DFT results

Formula & Symmetry & System & Theory & Theoretical energy gap [eV] & experiment \\
\hline
tetragonal MnFe$_{4}$Ni$_{5}$ intermetallic & No. 83 & (101) surface plane, slab thickness = 8.9 Å & DFT-PBEsol & 0.00 & - \\
hexagonal ScAgGa intermetallic & No. 194 & (11$\bar{2}$0) surface plane, slab thickness = 4.4 Å & r2SCAN+rVV10 & 0.00 & - \\
orthorhombic IrPTe(010) surface & No. 31 & slab thickness = 9.8 Å & sX-LDA & 0.00 & - \\
trigonal Rh$_{2}$NiZn$_{3}$ intermetallic & No. 164 & (10$\bar{1}$0) surface plane, slab thickness = 7.2 Å & HSE12s & 0.00 & - \\
tetragonal LaIrAl$_{3}$ intermetallic & No. 107 & (100) surface plane, slab thickness = 6.4 Å & MGGAC & 0.00 & - \\
cotunnite-type EuCl$_{2}$ & - & - & HSE03 & 2.99 & - \\
tetragonal SrHN(110) surface & No. 107 & slab thickness = 10.6 Å & HISS & 2.32 & - \\
Cs2PdTeO6 & P-3m1 & - & HSE12s & 4.20 & - \\
strontium palladium antimonide (SrPd$_{2}$Sb$_{2}$) & - & (100) thin film, ~14 Å thick & DFT-HSE06 & 0.00 & - \\
cubic FeCoAl$_{2}$ intermetallic & No. 225 & (110) surface plane, slab thickness = 6.0 Å & HISS & 0.00 & - \\
CaNb2O6 & C2/m & (010) surface, 7.6 Å film & DFT-PBEsol & 3.64 & - \\
Ag7Cu2 & C2/m & - & HISS & 0.00 & - \\
W$_{2}$RuNi intermetallic & - & (100) thin film, ~8 Å slab cut parallel to {110} of the tetragonal parent structure, with Rh occupying the outermost Ni sites & DFT-HSE06 & 0.00 & - \\
monoclinic Pt$_{5}$Al intermetallic & No. 12 & (100) surface plane, slab thickness = 5.7 Å & DFT-PBEsol & 0.00 & - \\
tetragonal Hf$_{5}$C$_{4}$N(001) surface & No. 87 & slab thickness = 4.6 Å & optPBE-vdW & 0.00 & - \\
tetragonal Ta$_{3}$Nb$_{4}$Mn intermetallic & No. 123 & (110) surface plane, slab thickness = 11.3 Å & DFT-PBEsol & 0.00 & - \\
Ta2ReS5Se & Cm & sheet, 1 layer & r2SCAN+rVV10 & 0.00 & - \\
rhombohedral CsRb$_{2}$Ag$_{3}$Bi$_{2}$ intermetallic & No. 166 & - & PBEsol+D3 & 0.91 & - \\
double perovskite IrCeSr$_{2}$O$_{6}$(010) surface & - & slab thickness = 5.8 Å & HISS & 2.45 & bulk IrCeSr2O6 (P21/c): band gap = 0.3 eV (activation fit to high-temperature resistivity) \\
monoclinic VHfS$_{2}$Se$_{2}$ & No. 6 & freestanding sheet, 2L & HISS & 0.00 & - \\
HfZrTi2Te6 & Pm & - & DFT-r2SCAN & 0.00 & - \\
monoclinic rubidium arsenide (Rb$_{3}$As$_{2}$) & No. 15 & (110) surface plane, slab thickness = 6.3 Å & N12 & 0.00 & - \\
orthorhombic cadmium mercury telluride (CdHg$_{2}$Te$_{3}$) & No. 22 & - & DFT-HSE06 & 0.00 & - \\
Sc6PtCu5 & Cmmm & (010) surface, 20.5 Å film & DFT-PBEsol & 0.00 & - \\
tetragonal Co$_{4}$CuGa$_{5}$ intermetallic & No. 123 & (110) surface plane, slab thickness = 6.0 Å & PBEsol+DMFT & 0.00 & - \\
trigonal Rh$_{2}$In$_{3}$ intermetallic & No. 164 & (0001) surface plane, slab thickness = 21.9 Å & DFT-r2SCAN & 0.00 & - \\
tetragonal ZrTi$_{4}$ intermetallic & No. 87 & (110) surface plane, slab thickness = 13.9 Å & HSEsol & 0.00 & - \\
trigonal BaSrPt intermetallic & No. 156 & - & DFT-HSE06 & 0.00 & - \\
tetragonal Rh$_{3}$Pd intermetallic & No. 123 & (110) surface plane, slab thickness = 5.7 Å & DFT-HSE06 & 0.00 & - \\
In2AlAs2Sb & I-4m2 & (100) surface, 10.8 Å film & HISS+SOC & 1.20 & - \\
monoclinic Sn$_{2}$ZrS$_{2}$Se$_{4}$ & No. 8 & - & HSE06+D3 & 1.01 & - \\
hexagonal ZnLaAsN(11$\bar{2}$0) surface & No. 186 & slab thickness = 10.0 Å & DFT (LDA) & 0.00 & - \\